DFT results

PBEsol+D3(BJ) gives tetragonal LiInO2 (-1.5% (001) biaxial strain) a hole conductivity effective mass (directional harmonic mean) of 0.991 m₀, an energy relative to the unstrained structure of 4.622 meV per atom and an average of the two in-plane principal stresses (tension taken as positive) of -4.346 GPa. GLLB-SC predicts that cubic BP has a computed direct band gap of 4.087 eV. In experiments on BP (F-43m), the smallest direct gap is 4.25 eV (film, photo- and electroreflectance). r2SCAN+SOC gives ZnSnAsSb in R3m (-2% uniaxial strain along [1-100]) a N(E) within ~0.2 eV of EF of 0.032 states/eV per atom. rev-vdW-DF2 predicts that CsRbSbTlCl6 in F-43m, cubic has a me* of 0.25 m₀. LDA gives Mg3SSeTe in Imm2, orthorhombic a me* of 0.20 m₀. PBEsol gives In4SbBi3 in Amm2 (+1.6% uniaxial strain along [010]) a N(E) within ~0.2 eV of EF of 0.309 states/eV per atom, an energy relative to the unstrained structure of 0.857 meV per atom and a uniaxial stress (tension positive) of 0.511 GPa. LDA gives ordered Cd0.5Zn0.5Te in P3m1, trigonal a computed direct band gap of 0.823 eV. PBEsol gives YGaN2 in R-3m, rhombohedral (remark: without LO-TO splitting) a highest phonon wavenumber at q = 0 (without LO–TO splitting) of 585 cm-1. SevenNet-0 (machine-learned potential) gives Li3CuF6 in Pna2_1, orthorhombic a ΔEf of -2.31 eV atom⁻¹. PBEsol gives Ge2HfSnO6 in P4/mmm a ρ of 6.796 g/cm^3, an average nearest-neighbor distance of 2.173 Å, a lattice parameter a of 4.049 Å, a c of 8.023 Å and an average Ge-site bond length (12 nearest neighbors) of 2.855 Å. LDA gives Pb3Si in P-6m2 (remark: doubtful: it includes the strain energy of another functional's geometry) a ΔEf of 0.31 eV atom⁻¹. PBEsol predicts that YSi2TaO8 in I-4m2, tetragonal ([100] axis strained uniaxially by -1%) has a computed direct band gap of 3.473 eV. PBEsol predicts that CSi7 in P3m1, trigonal (pressurized to 1.5 GPa) has a lattice parameter a of 3.611 Å, a c of 12.16 Å, a ρ of 2.522 g/cm^3, an average nearest-neighbor distance of 2.168 Å, a minimum first-shell coordination distance d_min of Si of 1.916 Å and a largest Si–ligand distance in the first coordination shell of 2.344 Å. r2SCAN gives ordered Sn0.1Si0.4Ge0.5 in I-4m2, tetragonal (+1.5% (001) biaxial strain) a hole conductivity effective mass (directional harmonic mean) of 0.130 m₀, an energy relative to the unstrained structure of 4.505 meV per atom and an average of the two in-plane principal stresses (tension taken as positive) of 2.098 GPa. optB88-vdW predicts that ordered InCl0.75Br0.25 in P4/mmm, tetragonal (pressurized to 3 GPa) (remark: doubtful) has a hole conductivity effective mass (directional harmonic mean) of 0.210 m₀. PBEsol predicts that RuRhCo2 in P3m1, trigonal (-0.75% (0001) biaxial strain) has a computed bandgap energy of 0.00 eV. MACE-MPA-0 (machine-learned potential) predicts that AlRuO3 in Pm-3m (remark: not the ground state) has an isotropic aggregate VP of 7.029 km s⁻¹, a S-wave velocity of the polycrystalline material of 3.721 km s⁻¹ and a Debye temperature from elastic constants of 578.8 K. PBE gives SnSi3CGe3 in Cm (+1.5% biaxial strain in the (001) plane) a volume of 20.8 Å^3/atom. PET-OMAD-S (machine-learned potential) gives SnGeSi4As8 in Pm a frequency of the lowest Γ-point optical mode (negative values denote imaginary frequencies) of -101.0 cm-1. LDA gives ordered Si0.5Ge2.5Sb4 in Pm, monoclinic a ΔEf of 0.29 eV atom⁻¹. PBE gives bcc W a N(E) within ~0.2 eV of EF of 0.448 states/eV per atom, a mean Fermi speed of 8.004 10⁵ m/s, a Drude ħω_p (rms average over x, y and z) of 7.416 eV and a bulk resistivity × MFP, directional mean of 8.593 10⁻¹⁶ Ω m². Measurements on it find a plasma energy of 6.2 eV (295 K, Drude fit). Measurements on W (Im-3m) find a product of resistivity and mean free path of 10.1 10⁻¹⁶ Ω m² (film, by Fuchs' model, Fuchs-Sondheimer fit of resistivity against thickness). WC gives ordered Mg0.2Zn0.8O in I-4m2, tetragonal a hole conductivity effective mass (directional harmonic mean) of 0.633 m₀. AM05 predicts that TiOF in R-3m, rhombohedral has a N(E) within ~0.2 eV of EF of 0.741 states/eV per atom, a spin polarisation of the electronic states near the Fermi level of 91.87 % and a largest local spin magnetic moment μ_spin of 0.915 Bohr magnetons. PBE predicts that 2H-CuInO2 in P6_3/mmc, hexagonal (applied [11-20]–[0001] shear of +2.4%) has an average nearest-neighbor distance of 1.937 Å, a minimum first-shell coordination distance d_min of In of 2.211 Å and a largest In–ligand distance in the first coordination shell of 2.216 Å.